Cu3Au-type Au$_{3}$Pd by DFT (r2SCAN) → formation energy -0.09 eV per atom [expt.: Au3Pd (alloy, Fm-3m): formation enthalpy -32 kJ/mol (298 K, direct reaction calorimetry)]
tetragonal B$_{4}$Ce [P4/mbm] by DFT (r2SCAN) → formation energy -0.67 eV per atom
cubic Co$_{2}$GaV [Fm$\bar{3}$m] by rev-vdW-DF2 → formation energy -0.30 eV per atom [expt.: formation enthalpy -113.6 kJ/mol (powder, 298 K, high-temperature direct synthesis calorimetry)]
zinc blende CdSe [F$\bar{4}$3m] by revPBE → formation energy -0.63 eV per atom [expt.: CdSe (wurtzite, P63mc): formation enthalpy -34.6 kcal/mol, or -0.75 eV/atom (298 K)]
Heusler CuRh$_{2}$Sn [Fm$\bar{3}$m] by PET-OMat (a learned potential that was trained on PBE), at its own relaxed structure and not DFT's → formation energy -0.34 eV per atom
rock salt CTa [Fm$\bar{3}$m] by optB86b-vdW → formation energy -0.68 eV per atom [expt.: formation enthalpy -144.1 kJ/mol, or -0.7467 eV/atom (298 K)]
LiClO4 [Pnma] by PBE0 → formation energy -0.56 eV per atom [expt.: formation enthalpy -380 kJ/mol (single crystal)]
CrB-type BNb [Cmcm] by DFT (r2SCAN) → formation energy -0.86 eV per atom
monoclinic HI$_{3}$O$_{9}$Sr [P2$_{1}$/c] by DFT (r2SCAN) → formation energy -0.91 eV per atom
rock salt ClLi [Fm$\bar{3}$m] by vdW-DF-cx → formation energy -1.98 eV per atom [expt.: formation enthalpy -408 kJ/mol, or -2.11 eV/atom (298 K)]
tetragonal Nd$_{10}$OSe$_{14}$ [I4$_{1}$/acd] by r²SCAN+D3 → formation energy -2.33 eV per atom
cubic MnO$_{4}$V$_{2}$ [Fd$\bar{3}$m] by DFT (r2SCAN) → formation energy -2.48 eV per atom
orthorhombic PRbSe$_{6}$ [Pca2$_{1}$] by PBE+D3 → formation energy -0.34 eV per atom
γ'-CMo [P6$_{3}$/mmc] by vdW-DF3-opt2 → formation energy 0.01 eV per atom [expt.: CMo (phase not stated): formation enthalpy -2 kcal/mol (298 K)]
orthorhombic BaI2 [Pnma] by RPBE (remark: it relaxed far from the starting structure) → formation energy -1.79 eV per atom [expt.: formation enthalpy -602 kJ/mol, or -2.08 eV/atom (298 K)]
wurtzite SZn by DFT-PBE → formation energy -0.82 eV per atom [expt.: SZn (phase not stated): formation enthalpy -48.5 kcal/mol (298 K)]
monoclinic Cs$_{2}$P$_{2}$Se$_{6}$Sn [P2$_{1}$/c] by BLYP → formation energy -0.62 eV per atom
monoclinic K$_{2}$O$_{4}$W [C2/m] by HSEsol → formation energy -2.22 eV per atom [expt.: formation enthalpy -1581.6 kJ/mol, or -2.3417 eV/atom (monoclinic, 298 K)]
hexagonal Sc$_{5}$Si$_{3}$ [P6$_{3}$/mcm] by HSE06+D3 → formation energy -0.92 eV per atom [expt.: formation enthalpy -719.1 kJ/mol, or -0.9316 eV/atom (solute-solvent drop calorimetry at 1473 K)]
ThS [Fm-3m] by optB86b-vdW → formation energy -1.95 eV per atom [expt.: formation enthalpy -418.7 kJ/mol (face-centred cubic)]
3C-CSi [F$\bar{4}$3m] by rev-vdW-DF2 → formation energy -0.26 eV per atom [expt.: formation enthalpy -65.3 kJ/mol (β, cubic, 298 K)]
trigonal CsO$_{12}$Se$_{2}$Ta$_{3}$ [P$\bar{3}$m1] by HSEsol → formation energy -2.26 eV per atom
Heusler AlMn$_{2}$V by optB88-vdW → formation energy -0.33 eV per atom
CsCl-type IrZr by BLYP → formation energy -0.90 eV per atom
monoclinic BaIn$_{2}$O$_{4}$ [P2$_{1}$/c] by optB88-vdW → formation energy -2.11 eV per atom
wurtzite-derived N$_{3}$PZn$_{2}$ by DFT-PBEsol → formation energy -0.49 eV per atom
orthorhombic Cs$_{2}$HgSe$_{8}$Sn$_{3}$ [P2$_{1}$2$_{1}$2$_{1}$] by rVV10 → formation energy -0.58 eV per atom
monoclinic Ag$_{7}$P$_{3}$PbS$_{12}$ [P2$_{1}$/c] by r²SCANh → formation energy -0.34 eV per atom
CdCl2-type I$_{2}$Ni by DFT (r2SCAN) → formation energy -0.34 eV per atom [expt.: formation enthalpy -90 kJ/mol, or -0.311 eV/atom (trigonal, 298 K)]
palmierite-type O$_{8}$P$_{2}$Sr$_{3}$ by optB88-vdW → formation energy -3.14 eV per atom [expt.: formation enthalpy -985.4 kcal/mol (298 K)]
CsCl-type AlCo by rev-vdW-DF2 → formation energy -0.61 eV per atom [expt.: formation enthalpy -26.4 kcal/mol (CsCl type)]
B2 GaRh [Pm$\bar{3}$m] by PET-MAD (a learned potential that was trained on r²SCAN), at its own relaxed structure and not DFT's → formation energy -0.74 eV per atom [expt.: formation enthalpy -146.4 kJ/mol, or -0.7587 eV/atom (powder, high-temperature direct synthesis calorimetry)]